Calculated properties

Calculations on S substituting for O in reidite (ZrSiO4) in I41/a (1 in 16) with DSH yield a calculated max. energy gap near EF of 5.320 eV and a calculated E_gap (HOMO-LUMO) of 5.320 eV. Experiment gives undoped ZrSiO4 (I41/amd) a band gap of 7.1 eV (estimate from synchrotron-excited luminescence spectra).